Calculated properties

Co$_2$PtNi (space group No. 139)
functional: DFT (PBEsol)
computed E$_g$: 0.00 eV

InAlNSb (space group No. 156), (11$\bar{2}$0)-oriented surface, 3.9-Å-thick slab
functional: r2SCAN meta-GGA
computed E$_g$: 1.87 eV

PdNi$_2$Al$_3$ (space group No. 123), (110)-oriented surface, 8.2-Å-thick slab
functional: DFT-LDA
computed E$_g$: 0.00 eV

RuAl$_2$ (space group No. 139), (001)-oriented surface, 12.6-Å-thick slab
functional: HSE06 hybrid DFT
computed E$_g$: 0.00 eV
experiment: bulk RuAl2 (Fddd): band gap = 0.3 eV (polycrystal, 95% dense, Arrhenius fit of resistivity above 500 K)

SrYAuSe$_3$ (space group No. 11)
functional: SCAN
computed E$_g$: 0.54 eV

Hf$_5$Rh$_4$Zn (space group No. 123), (110)-oriented surface, 9.3-Å-thick slab
functional: HSE06 hybrid DFT
computed E$_g$: 0.00 eV

K$_2$IrBr$_6$ (potassium hexabromoiridate) (space group No. 225), (111)-oriented surface, 5.9-Å-thick slab
functional: HISS+SOC
computed E$_g$: 0.00 eV

TiMoAl4, (001) film, about 12 Å thick ({001} on the underlying tetragonal axes), with Nb for the outermost Ti
functional: r2SCAN meta-GGA
computed E$_g$: 0.00 eV

V$_8$Mo (space group No. 139), (100)-oriented surface, 13.4-Å-thick slab
functional: HSE06 hybrid DFT
computed E$_g$: 0.00 eV

ZrPbO4 (space group I41md), (110) surface, 9.8 Å film
functional: HSE06 hybrid DFT
computed E$_g$: 2.63 eV

Si (elemental silicon) (space group No. 12)
functional: r2SCAN meta-GGA
computed E$_g$: 0.82 eV
experiment: Si (diamond-type): band gap = 1.1 eV (indirect)

CuAgGa2Se4 (space group I-4)
functional: PBE0
computed E$_g$: 1.97 eV

Au8Cu (space group I4/mmm), (001) surface, 5.9 Å film
functional: r2SCAN meta-GGA
computed E$_g$: 0.00 eV

Ca$_2$Mg$_2$Cu, (11$\bar{2}$0) surface slab, ~8 Å thick, indexed on the ordered crystal's axes
functional: MS-PBEl
computed E$_g$: 0.00 eV

alpha-CV$_2$, (110)-oriented surface, 7.1-Å-thick slab
functional: HSEsol
computed E$_g$: 0.00 eV
experiment: bulk VC0.5 (alloy, orthorhombic, Pbcn): band gap = 0 eV (a metal, no gap)

Ni$_4$Si (space group No. 87), (110)-oriented surface, 3.8-Å-thick slab
functional: PBEsol+DMFT
computed E$_g$: 0.00 eV